[PBEsol] Y4SnBiS2 [No. 10]: bulk elastic modulus = 73 GPa
[r2SCAN] Sr2RuS4 [No. 139]: D(E) averaged from about 0.2 eV below to about 0.2 eV above EF = 0.643 states/eV per atom
[EAM (force field)] Fe12NiPd3 [No. 221]: G_VRH = 68.01 GPa, Hill Young's modulus EH = 180.9 GPa, C11 = 224.7 GPa, C12 = 153.9 GPa, C44 = 105.1 GPa, ν_VRH = 0.330
[vdW-DF3-opt1] BaPbHfNbO6 [No. 119] (remark: doubtful: the average over energy may be far from the value at the Fermi level itself, and can even change the other way): D(E) averaged from about 0.4 eV below to about 0.4 eV above EF = 0.320 states/eV per atom
[PBEsol] FeCu2Co2Pt4 [No. 8]: volume = 12.9 A^3/atom
[PBEsol+SOC] BaNdMn2O5 [No. 123]: net magnetic moment μ = 1.19 Bohr magnetons per atom
[r2SCAN] open-framework Si (Si24), -0.8% axial strain in the [001] direction: hole effective mass (harmonic mean over directions) = 0.298 m_e, energy difference ΔE with respect to the unstrained lattice = 0.614 meV/atom, σ (uniaxial, tension positive) = -1.133 GPa [lab value: unstrained Si (diamond, Fd-3m): hole mass 0.5 m_e (298 K)]
[PBEsol] V3SnGe5 [No. 5]: E_form = -0.17 eV atom⁻¹
[HSE06] Al2GeS [No. 122], at 2 GPa: effective mass of electrons = 0.31 m_e
[vdW-DF-cx] Y2O2Te [No. 139], +2% (110) biaxial strain, out-of-plane dimension fixed: calculated minimum direct band gap = 2.147 eV
[SevenNet-l3i5 (machine-learned potential)] Al2Ga2STe5 [No. 8]: volume = 31.4 A^3/atom
[HSE06] Sc5AlGaN7 [No. 160]: calculated Eg = 1.22 eV
[PBEsol] YRu3AlSn [P6/mmm]: calculated Eg = 0.00 eV
[r2SCAN] Sr2HfNiO6 [P4/mmm], -2.25% biaxial strain in the (110) plane: lattice parameter a = 4.003 Å, c lattice constant = 7.589 Å, ρ = 6.948 g cm⁻³, mean nearest-neighbor separation = 2.068 Å, shortest Sr–X distance (X in the first shell) = 2.661 Å, distance from strontium to the furthest atom in its first coordination sphere = 2.885 Å
[PBEsol] Sc4FeAl3 [No. 123]: E_form = -0.42 eV atom⁻¹
[SOGGA] orthorhombic Cr2B, +3.6% (001) biaxial strain, out-of-plane dimension fixed: calculated Eg = 0.00 eV [lab value: unstrained Cr2B (Fddd): band gap 0 eV (a metal, no gap)]
[TPSS] Sc2Ag [No. 139]: E_form = -0.13 eV atom⁻¹
[HSE06] Hf2TiSe3Te3 [No. 156] (remark: doubtful: it includes the strain energy of another functional's geometry): E_form = -1.21 eV atom⁻¹
[PBEsol] Co2Ni3 [No. 12]: D(E) averaged from about 0.2 eV below to about 0.2 eV above EF = 1.151 states/eV per atom, spin polarization around the Fermi energy = -71.52 %, largest local spin magnetic moment μ_spin = 1.701 μ_B
[AM05] Sc2CrCo3 [R-3m]: D(E) averaged from about 0.2 eV below to about 0.2 eV above EF = 0.828 states/eV per atom
[PBEsol] Fe3S4 [No. 12]: net magnetic moment μ = 0.11 Bohr magnetons per atom [lab value: Fe3S4 (Fd-3m): net moment 0.534 μB/atom (at 5 K, from the saturation magnetisation, on a powder of microcrystals)]
[PET-OMat-S (machine-learned potential)] V3Ag [No. 221]: volume = 14.5 A^3/atom
[PBEsol] Pd2CuGa [No. 123], (001) in-plane biaxial strain of -0.8%: lowest ω_opt(Γ) (< 0 if imaginary) = 121.1 cm-1
[rev-vdW-DF2] TaNbPdTe6 [Cm]: D(E) averaged from about 0.2 eV below to about 0.2 eV above EF = 0.295 states/eV per atom